Ni5CoS4 (C2), (40-1) surface, no spin
functional: PBEsol
surface energy γ: 1.0 J m-2

zinc chloride (P3̄m1, no. 164)
functional: HSE06+D3
atomic volume: 21 Å³ per atom
measured: ZnCl2 (P21/c): volume = 25.33 Å³/atom (diffraction)

Cs₇B₁₂H₁₂ (Pm3̄, no. 200), wavelength: 555, thickness: 200
functional: r2SCAN
CIELAB red–green component: 6
CIELAB b*: 1
chroma in the L*a*b* color space: 6
solar absorptance α_s (flat surface): 71 %
daylight transmittance at a film thickness of 200 nm: 19 %
photon-energy span of the hyperbolic band: 0.00 eV

BaCd₃Sn₄P₈ (P4̄, no. 81)
functional: HSE06
computed E_g: 1.0 eV